{"compound": "GdAu2In", "space_group": "Fm-3m", "system": "(110) surface, 4.9 Å film", "method": "PBEsol+SOC", "net moment [μB per atom]": 1.75}
{"compound": "CoBa2B2O6", "space_group": "C2/m, #12", "method": "TASK", "remark": "not the ground state", "net moment [μB per atom]": 0.27}
{"compound": "YMnGe (yttrium manganese germanide)", "space_group": "P4/nmm, #129", "system": "(101) facet, 10.3-Å-thick slab", "method": "GGA-PBEsol", "net moment [μB per atom]": 0.67}
{"compound": "UAs (uranium arsenide)", "space_group": "Fm-3m, #225", "method": "HSE", "net moment [μB per atom]": 1.32}
{"compound": "IrCo3Ni intermetallic", "space_group": "R3m, #160", "system": "(11-20) facet, 3.8-Å-thick slab", "method": "GGA-PBEsol", "net moment [μB per atom]": 1.24}
{"compound": "cubic FeBaO3", "space_group": "Pm-3m, #221", "method": "r²SCAN", "net moment [μB per atom]": 0.80, "experiment": "saturation moment per atom = 0.7 μB (cubic perovskite, powder, in a saturating field, magnetisation)"}
{"compound": "RuTl2Cl2Br4", "space_group": "C2/m, #12", "system": "(110) facet, 22.6-Å-thick slab", "method": "r²SCAN", "net moment [μB per atom]": 0.22}
{"compound": "ZrTaCoSi2 (zirconium tantalum cobalt silicide)", "space_group": "I-4m2, #119", "system": "(100) facet, 7.5-Å-thick slab", "method": "GGA-PBEsol", "net moment [μB per atom]": 0.01}